Calculations on TaCr2Mn (#216) (ε_biax = +2.4% in the (111) plane) with AM05 (remark: without LO-TO splitting) yield an ω_max(Γ) of 281 1/cm.
Calculations on LuAgSSe (R-3m) (-3% biaxial strain in the (11-20) plane) with DFT-r2SCAN (remark: without LO-TO splitting) yield an ω_max(Γ) of 310 1/cm.
With DFT-PBEsol, we obtain for Hg3Cu (#139) (remark: without LO-TO splitting) an ω_max(Γ) of 113 1/cm.
Calculations on FrAu2CuSe2 (#12) (-1% axial strain in the [010] direction) with DFT-r2SCAN (remark: without LO-TO splitting) yield an ω_max(Γ) of 300 1/cm.
Calculations on FeN4 (P-1) with PET-OMat-S (machine-learned potential) (remark: without LO-TO splitting) yield an ω_max(Γ) of 1114 1/cm.
With DFT-r2SCAN, we obtain for Ti2SiGeO8 (#119) (with the lattice vectors of Sn2SiGeO8) (remark: without LO-TO splitting) an ω_max(Γ) of 874 1/cm.
Calculations on hexagonal niobium diboride with DFT-HSE06 (remark: without LO-TO splitting) yield an ω_max(Γ) of 819 1/cm.
Calculations on SiO2 (silica) (#20) (applied [100]–[010] shear of +1.2%) with DFT-r2SCAN (remark: without LO-TO splitting) yield an ω_max(Γ) of 1259 1/cm. As measured, unstrained SiO2 (rutile (stishovite), P42/mnm) has a highest zone-centre phonon of 967 cm⁻¹ (Raman scattering).
Calculations on MgCa2S3 (Immm) with PET-OMAD-S (machine-learned potential) (remark: without LO-TO splitting) yield an ω_max(Γ) of 277 1/cm.
With DFT-HSE06, we obtain for TaPd (#129) ([100] axis strained by +1.6%, remaining dimensions unchanged) (remark: without LO-TO splitting) an ω_max(Γ) of 199 1/cm.
Calculations on YSeI (#59) with MACE-MPA-0+D3(BJ) (machine-learned potential) (remark: without LO-TO splitting) yield an ω_max(Γ) of 196 1/cm.
Calculations on SnO2 (Pbca) (+1.5% biaxial strain in the (001) plane, other dimensions held) with SevenNet-l3i5 (machine-learned potential) (remark: without LO-TO splitting) yield an ω_max(Γ) of 628 1/cm. Experimentally, unstrained SnO2 (rutile, P42/mnm) has a highest zone-centre phonon of 776 cm⁻¹ (single crystal, B2g, Raman).
With PET-MAD-S 1.6 (machine-learned potential), we obtain for BaPdH6 (R-3m) (remark: without LO-TO splitting) an ω_max(Γ) of 2121 1/cm.
Calculations on Ta2AlC MAX phase (P63/mmc) with DFT-HSE06 (remark: without LO-TO splitting) yield an ω_max(Γ) of 695 1/cm.
With CAM-B3LYP+SOC, we obtain for BaCa3O4 (#123) (remark: without LO-TO splitting) an ω_max(Γ) of 523 1/cm.
Calculations on InGaPAs (R3m) (-1.5% biaxial strain in the (0001) plane) with CHGNet 0.3.0 (machine-learned potential) (remark: without LO-TO splitting) yield an ω_max(Γ) of 240 1/cm.
Calculations on B20 cobalt monosilicide (#198) ([110] axis strained by +2.4%, remaining dimensions unchanged) with DFT-r2SCAN (remark: without LO-TO splitting) yield an ω_max(Γ) of 431 1/cm. In experiments on unstrained CoSi (P213), the highest zone-centre phonon is 420 cm⁻¹ (single crystal, infrared reflectivity).
With PET-OMAD-S (machine-learned potential), we obtain for TaB (tantalum monoboride) (#63) (remark: without LO-TO splitting) an ω_max(Γ) of 604 1/cm.
Calculations on MgGePAs (#24) with DFT-r2SCAN (remark: without LO-TO splitting) yield an ω_max(Γ) of 366 1/cm.
With rVV10, we obtain for LaPtI (#164) (ε_biax = +1.5% in the (0001) plane) (remark: without LO-TO splitting) an ω_max(Γ) of 158 1/cm.
Calculations on MoP2 (molybdenum diphosphide) (#36) (-0.5% axial strain in the [100] direction) with DFT-PBEsol (remark: without LO-TO splitting) yield an ω_max(Γ) of 530 1/cm.
With r²SCAN+D3(BJ), we obtain for RhO2F6 (#2) (external pressure of 8 GPa) (remark: without LO-TO splitting) an ω_max(Γ) of 1701 1/cm.
Calculations on YInO3 (Pna21) with DFT-r2SCAN (remark: without LO-TO splitting) yield an ω_max(Γ) of 600 1/cm. Experiment gives YInO3 (P63cm) a highest zone-centre phonon of 611 cm⁻¹ (powder, 295 K, Raman).
With r²SCAN+rVV10, we obtain for MgPbSSe (P-6m2) (remark: without LO-TO splitting) an ω_max(Γ) of 354 1/cm.